Compound  Space group  Case  Method  Remark  Result  lab value
VSeTe  P$\bar{3}$m1  -  DFT-PBE  -  magnetization M 0.30 μ_B/atom  -
BiSb$_{3}$Se$_{3}$Te$_{3}$  R3m  uniaxially strained by -1.6% along [100]  PBE+D3  doubtful: the gap is so narrow that the bands may be inverted  harmonic mean of the directional hole effective masses 0.108 m₀  -
Ge$_{2}$InSbTe$_{5}$  Cm  -  SevenNet-0 (machine-learned potential)  -  volume per atom 32.2 Å³ per atom  -
MoSnS$_{4}$  P$\bar{6}$m2  uniaxially strained by +3% along [0001]  PBE+D3(BJ)  -  lattice parameter a 3.364 angstrom; unit-cell parameter c 12.24 angstrom; density ρ 4.748 g/cm^3; nearest-neighbor distance averaged over all atoms 2.501 angstrom; shortest Mo–X distance (X in the first shell) 2.456 angstrom; d$_{max}$ from Mo to its first coordination shell 2.456 angstrom  -
TaFePb$_{2}$O$_{6}$  P4/mmm  -  DFT-PBEsol  not the ground state  volume per atom 12.5 Å³ per atom  -
Mn$_{3}$S$_{2}$Se  I$\bar{4}$m2  -1.2% isotropic strain within the (001) plane  DFT-PBE  not the ground state  lattice strain Δd/d$_{0}$ of the (001) planes 1.657 %  -
WC-type NbN  -  -  DFT (r2SCAN)  -  volume per atom 10.9 Å³ per atom  volume = 10.44 Å³/atom (diffraction)
Na$_{2}$As$_{2}$SnS$_{6}$  P$\bar{3}$  -  DFT-PBE  -  harmonic mean of the directional hole effective masses 1.097 m₀  -